DFT results

- InGaZnO$_{4}$ (IGZO) (No. 160), (11$\bar{2}$0) surface plane, 5.0 Å film: r²SCAN calculated electronic band gap 1.57 eV [observed: bulk InGaZnO4 (R-3m): band gap = 3.27 eV (powder, optical gap)]
- Sc$_{3}$SbAs$_{2}$Se$_{3}$Te$_{6}$, free-standing 2D crystal: HSEsol calculated electronic band gap 0.92 eV